Calculated properties

With PET-OMat-S+D3(BJ) (machine-learned potential), we obtain for ordered Ga1.5Al0.5S3(0 1 0) surface (Cm) (slab thickness = 5.5 Å) (remark: doubtful: the cells may differ in a second way, such as a distortion that only some of them made, so their differences needn't come from the stated change) a surface energy of 0.44 J/m2.
Calculations on a neutral K vacancy defect (VK) in KFeSe2 (C2/c) (32-site supercell) with r²SCAN+rVV10 (remark: doubtful) yield a net spin moment of the cell of 0.012 μB and a largest spin moment on one atom of 3.300 μB.
With SevenNet-0 (machine-learned potential), we obtain for Ti2InN3 (P-3m1) (remark: without LO-TO splitting) a highest zone-center phonon of 524 cm-1.
With revPBE+D3(BJ), we obtain for zinc-blende aluminium phosphide(1 1 0) surface (slab thickness = 11.7 Å) an ionization potential of 5.66 eV.
Calculations on a neutral Ge vacancy defect (VGe) (next to 3 Fe and 6 Hf) in HfFeGe (P31m) (27-site supercell) with PBEsol (remark: doubtful) yield a mean outward shift of the defect site's first shell of neighbours of -0.129 Å and a largest shift of a host atom of 0.322 Å.
Calculations on neutral antisite Sn on the Li sublattice (SnLi) in LiPd2Sn (Fm-3m) (32-site supercell, all Δμ = 0 relative to the elemental phases) with PBEsol yield a formation energy of 1.17 eV.
Calculations on CuPt-ordered In0.5Al0.5P(11-20) surface (R3m) (slab thickness = 6.1 Å) with HSE06 yield a calculated band gap of 1.28 eV. Experiment gives In0.5Al0.5P (zincblende random alloy, F-43m) a smallest direct gap of 2.6 eV (film, low-temperature optical absorption).
With r2SCAN, we obtain for a N dopant on a C site (NC) in zinc-blende tin monocarbide (doped with 6.25% nitrogen) a lattice constant a of 5.054 Å, a mean distance from the doped site to its 4 nearest neighbours of 2.208 Å and a change in volume per atom of 0.153 %.
Calculations on ordered LaIn0.5Ga0.5O3 (R-3) with revPBE (remark: doubtful: the cell is unstable against strain in DFT) yield a shear modulus (Hill average) of 24.26 GPa, a Young's modulus (Hill average) of 68.27 GPa, a Poisson's ratio (Hill average) of 0.407, a longitudinal speed of sound in a polycrystal of 4.788 km/s, a transverse speed of sound in a polycrystal of 1.896 km/s and an elastic Debye temperature of 267.1 K.
With HSEsol, we obtain for In2GaAsP2(0 1 0) surface (Cc) (slab thickness = 6.2 Å) a calculated smallest direct gap of 1.475 eV.
Calculations on the (11-20) surface plane of sodium yttrium sulfide (NaYS2) (R-3m) (slab thickness = 7.9 Å) with HSE06@PBE yield an ionization potential of 5.67 eV.
With PBEsol, we obtain for a (001)-cut slab of sodium hexafluoroarsenate(V) (NaAsF6) (~8 Å thick, indexed on the ordered crystal's axes, outermost F replaced by Cl) an electron affinity of 4.49 eV.
With rev-vdW-DF2, we obtain for I substituting for Te (site 5 of 7) in GeBi2Sb2Te7 (P3m1) (1 in 21) a lattice constant a of 4.394 Å, a lattice constant c of 23.45 Å, a mean distance from the doped site to its 6 nearest neighbours of 3.297 Å and a change in volume per atom of 1.056 %.
With PBE+U+D3(BJ), we obtain for the (100) surface of CuInF4 (C2/m) (10.3 Å film) a work function of 5.60 eV.
With MACE-MPA-0 (machine-learned potential), we obtain for ScInO3 (P-3m1) an elastic constant C44 of 67.12 GPa and a highest zone-centre vibration of the computed cell of 541.5 cm⁻¹.
With PW91, we obtain for a (101) film of MnFe (about 8 Å thick ({111} on the underlying cubic axes), with Pt for the outermost Mn) (remark: doubtful) a spin polarisation near the Fermi level of -5.54 % and a largest spin moment on one atom of 1.659 μB.